Calculated properties

Compound; Symmetry; System; Method; Remark; Result; observed
PdSnSb; F-43m; -; N12; -; E_form -0.38 eV per atom; -
CoRh3Se8; R-3m; -; DFT (LDA); doubtful: it includes the strain energy of another functional's geometry; E_form -0.25 eV per atom; -
CeZrPd2Sb2; C2/m; ε_[11-20] = +3%, uniaxial; DFT-PBEsol; -; magnetization M 0.00 Bohr magnetons per atom; -
Si2C3; I-4m2; at 5 GPa; DFT-r2SCAN; without LO-TO splitting; maximum zone-center phonon frequency (no LO-TO splitting) 1049 cm⁻¹; -
Au3NbTe4; P-43m; -; DFT-PBEsol; doubtful; "mean high-frequency relative permittivity 11.29; lattice thermal conductivity (κ_xx + κ_yy + κ_zz)/3 at room temperature 3.596 W/mK; directionally averaged lattice thermal conductivity at room temperature without isotope scattering 3.612 W/mK; polarization-averaged long-wavelength refractive index 3.360"; -
Ga2Al5P4Sb3; R3m; biaxially strained by +1.5% in the (11-20) plane; SevenNet-l3i5 (machine-learned potential); -; "strain energy 3.941 meV per atom; mean in-plane stress (negative in compression) 1.703 GPa"; -
GeO2; C2/c; -; DFT (LDA); doubtful: it includes the strain energy of another functional's geometry; E_form -1.84 eV per atom; GeO2 (hexagonal, P3121): formation enthalpy = -551 kJ/mol, or -1.904 eV/atom (298 K)
MgCdSeS; Pmm2; -2.25% biaxial strain in the (001) plane; HLE17; -; theoretical bandgap 1.42 eV; -
GaAl5N5P; R3; -; r2SCANh; -; theoretical smallest direct gap 3.369 eV; -
NiSi; Pmmn; -; DFT-PBEsol; -; average volume per atom 11.3 Å^3/atom; NiSi (Pnma): volume = 12.15 Å³/atom (diffraction)
K3Ta2PO9; P-3m1; -; DFT-r2SCAN; -; theoretical bandgap 2.89 eV; -
Cs2NaLiMn2Te4; C222; -; PBEsol+SOC; not the ground state; magnetization M 1.00 Bohr magnetons per atom; -
IrNiSi4; R-3m; -; DFT-r2SCAN; -; E_form -0.44 eV per atom; -
Al5PAs3Sb; Imm2; -; DFT-r2SCAN; -; average volume per atom 23.6 Å^3/atom; -
TiAl3-type TaPd3; -; ε_[100] = +3.6%, uniaxial; EAM (force field); -; average volume per atom 15.8 Å^3/atom; unstrained TaPd3 (I4/mmm): volume = 15.01 Å³/atom (diffraction)
HgGa4P4S; R3m; -; AM05; -; effective mass of electrons 0.11 m_e; -